Calculated properties

Compound  Symmetry  Case  Method  Theoretical band gap [eV]  lab value
intermetallic Nb6MnMg  No. 200  -2.4% uniaxial strain along [111], other dimensions held  HSE06  0.00  -
intermetallic Rh4NiCu5  No. 156  -1% biaxial strain in the (0001) plane  r2SCAN  0.00  -
dicalcium germanate  No. 139  at 16 GPa  GLLB-SC  6.82  -
ordered BeSn0.5Ge0.5P0.5As1.5  No. 1  at 1 GPa  r2SCAN50  3.30  -
CaTlInPbBr6  No. 146  -  TASK  4.71  -
SnPb4S2Te3  I4mm  -0.8% biaxial strain in the (001) plane  HSE06  0.26  -
SnMgSSe  -  2D form, +0.75% biaxial strain in its plane  PBEsol  1.39  -
indium lead zirconium oxide (In2PbZrO6)  No. 146  on the lattice of Sc2PbZrO6  r2SCAN0  4.87  -
Hf3TaP4  P3m1  -  BEEF-vdW  0.00  -
lithium silver iodide (Li3AgI4)  No. 7  -  PBEsol+D3(BJ)  3.09  -
sodium metagallate  No. 166  on the lattice of AgGaO2  MS2  1.36  -
Pb3CdSSe3  P4mm  +1% biaxial strain in the (001) plane  PBEsol  0.00  -
intermetallic AuZn5  No. 189  -  SCAN  0.00  -
Cu2CdSiS4  No. 5  -  M11  7.44  Cu2CdSiS4 (Pmn21): band gap 2.52 eV (powder, UV/Vis/NIR diffuse reflectance)
CHN5O3  Cc  -0.8% uniaxial strain along [001]  DD-r2SCANH  7.04  -
Al6NP4As  P3m1  at 8 GPa  PBEsol  0.16  -